DFT results

Crystal; Space group; System; Functional; Remark; Result; experiment
intermetallic Nb10PdPt; C2/m; -; r2SCAN meta-GGA; -; "density of states within about 0.4 eV of the Fermi level 0.882 states/eV per atom; shear modulus (Hill average) 64.33 GPa; Young's modulus (Hill average) 173.6 GPa; Poisson's ratio (Hill average) 0.349; longitudinal speed of sound in a polycrystal 5.331 km/s; transverse speed of sound in a polycrystal 2.565 km/s"; -
intermetallic Y4Rh3Pt; P4/mmm; +3% isotropic strain within the (110) plane; r2SCAN meta-GGA; -; "lattice constant a 4.848 Å; lattice constant c 7.112 Å; density 8.552 g/cm³; mean distance to the nearest neighbour 3.001 Å; shortest distance from Y to its first shell of neighbours 2.996 Å; longest distance from Y to its first shell of neighbours 3.016 Å"; -
nickel(II) tungstate; P2/c; at 8 GPa; GGA-PBEsol; -; largest spin moment on one atom 1.478 μB; NiWO4 (P2/c): ordered moment 2.25 μB (for Ni, by neutron diffraction, on a single crystal)
Hf2ScN (hafnium scandium nitride); P63/mmc; -; HSE06 hybrid DFT; -; theoretical band gap 0.00 eV; -
krypton; Fm-3m; -; r2SCAN+D3(BJ); -; theoretical smallest direct gap 8.076 eV; Kr (solid, Fm-3m): band gap 11.6 eV (single crystal)
Cd4SnSe5; I4/mmm; +0.75% uniaxial strain along [110]; BEEF-vdW; -; volume 25.2 Å³ per atom; -
C18H12N2S2; P-1; -; r2SCAN+D3(BJ)-ATM; -; volume 10.5 Å³ per atom; -
α-titanium; -; applied [0001]–[11-20] shear of +4.5%; HSE06 hybrid DFT; -; mean Fermi velocity 4.631 10⁵ m/s; -
GaSH; Amm2; -; SevenNet-0+D3(BJ) (machine-learned potential); doubtful: it relaxed to a cell whose proportions differ from the given one's by over 8%; volume 17.8 Å³ per atom; -
Cr2TaWN4 (chromium tantalum tungsten nitride); P3m1; -; PET-OMat-S (machine-learned potential); -; "elastic constant C44 17.16 GPa; Poisson's ratio (Hill average) 0.421; longitudinal speed of sound in a polycrystal 5.462 km/s; transverse speed of sound in a polycrystal 2.021 km/s; elastic Debye temperature 302.4 K"; -
BeMg2Se2Te; P3m1; -; r2SCAN meta-GGA; -; bulk modulus 53 GPa; -
RbAu2As (rubidium gold arsenide); Cmcm; lattice fixed to that of CsAu2As; SCAN; -; theoretical smallest direct gap 1.024 eV; -
Sn3TeS3Se2; P3m1; -; PET-MAD-S 1.6 (machine-learned potential); doubtful: it includes the strain energy of another functional's geometry; energy of formation -0.38 eV per atom; -
Al7P4Sb3; R3; -; r2SCAN meta-GGA; -; hole mass (harmonic mean over directions) 0.334 m_e; -
intermetallic K2Pd; P6/mmm; -; HSE06 hybrid DFT; -; theoretical band gap 0.00 eV; -
Ga4SbAs3; Cmc21; -; HSE06 hybrid DFT; -; energy relative to the P63mc order 2.943 meV/atom; -
ferrous sulfide; P63/mmc; -; r2SCAN meta-GGA; doubtful: a missing or small moment may come from starting with too little spin, or none; energy of formation -0.15 eV per atom; FeS (phase not stated): formation enthalpy -0.4926 eV/atom (298 K)
Sr3Hf2Se7 (strontium hafnium selenide); I4/mmm; lattice fixed to that of Ba3Hf2Se7; HSE06 hybrid DFT; -; theoretical band gap 0.93 eV; -
ZrCd2Sb (zirconium cadmium antimonide); I-4m2; -; HSE06 hybrid DFT; -; energy of formation -0.21 eV per atom; -
Mg5Hg2Se3Te4; R3m; -; HSE06 hybrid DFT; -; "density 4.865 g/cm³; mean distance to the nearest neighbour 2.692 Å; lattice constant a 4.447 Å; lattice constant c 75.94 Å; mean distance from the Hg site to its 4 nearest neighbours 2.779 Å"; -
Ba2SrI6 (barium strontium iodide); P-62m; under uniaxial strain of -1.6% in the [11-20] direction; HSE06 hybrid DFT; -; "theoretical smallest direct gap 3.834 eV; energy relative to the unstrained cell 0.760 meV/atom; uniaxial stress, positive in tension -0.384 GPa"; -
PbCdTe2 (lead cadmium telluride); P4/mmm; -; PET-OMat-S (machine-learned potential); -; energy of formation -0.08 eV per atom; -
AgIn3As2S2; P-4m2; -; vdW-DF-C09; -; "elastic constant C44 21.78 GPa; Poisson's ratio (Hill average) 0.361; longitudinal speed of sound in a polycrystal 3.942 km/s; transverse speed of sound in a polycrystal 1.839 km/s; elastic Debye temperature 206.3 K"; -
intermetallic BaPtSn; P213; -; LAK; -; theoretical band gap 0.00 eV; -